Simulation summary

According to PET-OMAD-S (machine-learned potential), Ga3Cu12Ge (Fmm2, No. 42) has a K_0 of 131 GPa.
According to r²SCAN+D3(BJ), HfVSe3Te (Pm) has an average volume per atom of 24.1 Å3/atom.
At the r²SCAN+SOC level, YC (yttrium monocarbide) (C2/m, No. 12) shows a near-Fermi-level density of states (DOS, window half-width ≈ 0.2 eV) of 0.577 states/eV per atom.
At the HSE12 level, the (11-20) surface plane of BaNiO3 (barium nickel trioxide) (P63mc, No. 186) (5.6-Å-thick slab) shows an ionization energy of 6.35 eV.
At the RS-DDH level, Sr2PoS (P4/mmm, No. 123) shows a computed band gap E_g of 2.93 eV.
At the HSE12 level, a neutral Y vacancy in NbTaY2Si2 (P-4m2, No. 115) (24 atoms per supercell) shows a near-Fermi-level density of states (DOS, window half-width ≈ 0.4 eV) of 0.400 states/eV per atom.
According to r²SCAN+SOC, Ta7HfC8 (P2/m, No. 10) has a near-Fermi-level density of states (DOS, window half-width ≈ 0.4 eV) of 0.289 states/eV per atom.
According to hybrid DFT (HSE06), the Pd6Y2B (0001) surface (R-3m, No. 166) (9.3-Å-thick slab) (remark: doubtful: it includes the strain energy of another functional's geometry) has a surface energy of 1.32 J/m2.
According to HSEsol, Ta3Ni2 (I4/mmm) has a near-Fermi-level density of states (DOS, window half-width ≈ 0.2 eV) of 0.577 states/eV per atom.
At the PET-MAD-S 1.6 (machine-learned potential) level, V2TiN (P4/nmm, No. 129) shows a lowest zone-center optical phonon frequency (negative if imaginary) of 110.2 cm-1.
At the PET-OMat-S+D3(BJ) (machine-learned potential) level, BaSr3Zr2S4Te4 (Amm2) shows a largest normal-mode wavenumber at the simulation cell's Brillouin-zone center of 446.1 cm-1.
According to WC, the Al2GeO5 (001) surface (Cmcm, No. 63) (14.2-Å-thick slab) has an ionization energy of 7.98 eV.
At the DFT-PBEsol level, a substitutional In impurity at the Mg site in Cu4La2MgSi3 (P-4m2, No. 115) (substitution level 1/4) shows a near-Fermi-level density of states (DOS, window half-width ≈ 0.4 eV) of 0.411 states/eV per atom.
According to DFT-PBEsol, the Nb5Ti (100) surface (Cmmm, No. 65) (4.6-Å-thick slab) has a computed band gap E_g of 0.00 eV.
According to BEEF-vdW, a sheet of HfTi2VSe8 (P2/m) (2 layers) has a near-Fermi-level density of states (DOS, window half-width ≈ 0.2 eV) of 0.420 states/eV per atom, a spin polarisation of the electronic states near the Fermi level of 76.62 % and a max. atomic spin moment m_s of 1.244 μB.
According to r²SCAN+D3(BJ), neutral Pt on the Se site (site 3 of 4) in Pt5S5Se4Te (P3m1, No. 156) (45 atoms per supercell) has a mean outward relaxation of the nearest neighbours around the defect of -0.143 Å and a maximum host-atom displacement Δr_max of 0.257 Å.
At the DFT-PBEsol level, the (11-20) surface of Mg2Au4AgAl (R-3m) (6.8 Å film) shows a near-Fermi-level density of states (DOS, window half-width ≈ 0.2 eV) of 0.366 states/eV per atom.
At the PET-MAD-S 1.6 (machine-learned potential) level, HgCd4S3Se2 (Imm2, No. 44) shows an average volume per atom of 26.9 Å3/atom.
At the hybrid DFT (HSE06) level, NiPtFe4 (Pmmm, No. 47) shows a computed band gap E_g of 0.00 eV.
According to r²SCAN+D3(BJ), a neutral Ca vacancy in CaP2N4 (Cc) (28-atom cell, from the pure elements) (remark: doubtful: it includes the strain energy of another functional's geometry) has a formation enthalpy of 8.19 eV.
According to DFT (r2SCAN), a neutral Rh vacancy in Rh2MoW (I4/mmm, No. 139) (32 atoms per supercell) has a near-Fermi-level density of states (DOS, window half-width ≈ 0.4 eV) of 0.642 states/eV per atom.
At the PET-OMat-S (machine-learned potential) level, Cs2Fe4SbP3 (Amm2) shows an elastic Debye temperature θ_D of 241.8 K.
At the DFT-PBEsol level, a substitutional Au impurity at the Mg site (site 3 of 3) in Sn3Mg4Ba2Ge (C222, No. 21) (substitution level 1/12) shows a near-Fermi-level density of states (DOS, window half-width ≈ 0.4 eV) of 0.335 states/eV per atom.
At the hybrid DFT (HSE06) level, a substitutional Al impurity at the Sn site (5-fold site) in Sn3ZnRh4Sr2 (C222, No. 21) (substitution level 1/9) shows a near-Fermi-level density of states (DOS, window half-width ≈ 0.4 eV) of 0.338 states/eV per atom.
At the hybrid DFT (HSE06) level, Sr4CdO5 (C2/m, No. 12) shows a computed band gap E_g of 3.90 eV.
At the DFT (r2SCAN) level, a substitutional Ta impurity at the Ti site in BiMoTi2 (P4/mmm, No. 123) (substitution level 1/16) (remark: doubtful: it includes the strain energy of another functional's geometry) shows a substitutional energy of 0.77 eV.
At the DFT (r2SCAN) level, SnZr3N (Cmcm, No. 63) shows a ΔE_f of -1.15 eV atom⁻¹.
According to PET-OMAD-S (machine-learned potential), W4RuIr3 (Fmm2) has an average volume per atom of 14.7 Å3/atom.
When Pb2O3 (P21/c) is measured, the volume is 15.28 Å³/atom (diffraction). According to DFT-PBEsol, Pb2O3 (dilead trioxide) (P21/c, No. 14) has an average volume per atom of 15.4 Å3/atom.
According to DFT-PBEsol, the Pt2Ta (001) surface (Cmcm, No. 63) (4.7-Å-thick slab) has a surface energy of 2.01 J/m2.
According to vdW-DF-cx, the CdBa2B2O6 (100) surface (C2/m, No. 12) (8.5-Å-thick slab) (remark: doubtful: it includes the strain energy of another functional's geometry) has a surface energy of 0.88 J/m2.
At the DFT-PBEsol level, the (001) surface of W2Mo (Cmcm) (11.1 Å film) (remark: doubtful) shows a near-Fermi-level density of states (DOS, window half-width ≈ 0.2 eV) of 0.717 states/eV per atom.